GeSb2SeTe3, sheet, in-plane strain: +2%, biaxial / PBEsol / lowest optical phonon frequency at Γ (imaginary shown as negative): 37.13 1/cm
Ti2CaSrO6 in Amm2 / revPBE / cell volume per atom: 12.4 A^3/atom
Ni2Cr2Nb2C in I-4m2 / PBE / maximum spin magnetic moment on a single atom: 1.100 Bohr magnetons
WTaCN in P31m, at the lattice parameters of TaNbCN / r2SCAN / D(E) averaged from about 0.4 eV below to about 0.4 eV above EF: 0.104 states/eV per atom
ZrHf7Si8 in Pmmm / PET-MAD-S 1.6 (machine-learned potential) / lowest optical phonon frequency at Γ (imaginary shown as negative): -58.28 1/cm
WC-type niobium(III) nitride in P-6m2, biaxial ε∥ = +1%, (0001) plane / optB88-vdW / cell volume per atom: 11.2 A^3/atom; vs experiment: unstrained NbN (P-6m2): volume 10.44 Å³/atom (diffraction)
Co12Mn16Sm in I-43m / PBE / cell volume per atom: 11.5 A^3/atom
RbKH4N2 in Pm, +1.5% uniaxial strain along [100] / r2SCAN / strain-induced change in total energy: 0.151 meV per atom / σ (uniaxial, tension positive): 0.399 GPa
Ba2TiOF6 in Cc, -3% uniaxial strain along [010] / PET-OMat-S (machine-learned potential) / cell volume per atom: 16.0 A^3/atom; vs experiment: unstrained Ba2TiOF6 (Cc): volume 15.49 Å³/atom (diffraction)
NiPdGeSi in P4mm / WC / D(E) averaged from about 0.2 eV below to about 0.2 eV above EF: 0.290 states/eV per atom / avg. Fermi velocity vF: 6.557 10⁵ m/s
Pt in Fm-3m / rVV10 / elastic constant C44: 57.02 GPa / νH: 0.400 / isotropic aggregate VP: 3.820 km/s / shear sound speed (polycrystalline): 1.558 km/s / θD^el: 207.2 K; vs experiment: C44 76 GPa (fcc), Poisson's ratio 0.3961 (cubic, 298 K), longitudinal speed of sound 3.96 km/s (polycrystal, 293 K), transverse speed of sound 1.76 km/s (polycrystal), Debye temperature 233 K (calorimetric)
O3-NaCoO2 in R-3m / HSEsol / calculated E_gap: 3.97 eV
AlGa2Sb3 in I-4m2 / PBEsol / cell volume per atom: 28.8 A^3/atom
Cr3O in P-31c / PBEsol / cell volume per atom: 9.9 A^3/atom
NbTi3 in Imm2, biaxial ε∥ = -3%, (100) plane / PBE / longest Ti–neighbour distance in the first coordination sphere: 2.975 Å / out-of-plane strain normal to (100): 2.246 %
Zr2SrBaO6 in P4/mmm, at p = 6 GPa / rigid-ion Morse (force field) / cell volume per atom: 14.1 A^3/atom
Co5La3GeO14 in P1 / r2SCAN / magnetization M: 0.17 μ_B/atom
B2AsSb in P-4m2, biaxial ε∥ = -2%, (001) plane / WC / calculated smallest valence-to-conduction band gap at the same k-point: 1.081 eV
CoRu4 in R-3m / PET-OMat-S (machine-learned potential) (remark: without LO-TO splitting) / top zone-centre optical mode: 232 1/cm
Ti3SrBa2O9 in P4mm, (100)-plane biaxial strain: +3%, cell clamped out of plane / rigid-ion Morse (force field) (remark: doubtful) / strain-induced change in total energy: 23.12 meV per atom / average in-plane stress (tensile positive): 9.037 GPa
STAS (Sr3Al3Si2TaO14), at the lattice parameters of Sr3Ga3Si2TaO14 / PBEsol / avg. NN distance rNN: 1.823 Å / average Al-site bond length (4 nearest neighbors): 1.786 Å
NbAlC2 in P63mc / PET-OMat-S (machine-learned potential) / bulk modulus K: 152 GPa
Fe3MnB4 in Pm / PET-OMat-S (machine-learned potential) / cell volume per atom: 8.1 A^3/atom
Ti2MnCN2 in P3m1 / MACE-MPA-0 (machine-learned potential) / bulk modulus K: 172 GPa
YV2Fe5Co5 in Imm2 / PBE / cell volume per atom: 12.6 A^3/atom
Al in Im-3m / LDA (remark: doubtful: it includes the strain energy of another functional's geometry) / E − E_hcp: 73.58 meV per atom
ReSeTe in R3m / PBE+D3(BJ) / calculated E_gap: 0.00 eV
Zn3HgS3Te in Cm, +0.75% [001] uniaxial strain / PBEsol / longest S–neighbour distance in the first coordination sphere: 2.536 Å / mean strain normal to the load axis: -0.217 %
AlScLa2O6 in C2/m, biaxial ε∥ = -1.5%, (100) plane / r2SCAN / electron effective mass m*: 0.90 mₑ
MoTa3S5Se3 in Cm / PBE+D3(BJ) / formation enthalpy: -0.97 eV atom⁻¹
ordered Hf0.5Zr0.5O2 in I41/a / PBEsol (remark: doubtful: it includes the strain energy of another functional's geometry) / formation enthalpy: -3.53 eV atom⁻¹
InYN2 in P4/nmm, biaxial ε∥ = +0.75%, (001) plane / PBE / strain-induced change in total energy: 1.167 meV per atom / average in-plane stress (tensile positive): 1.775 GPa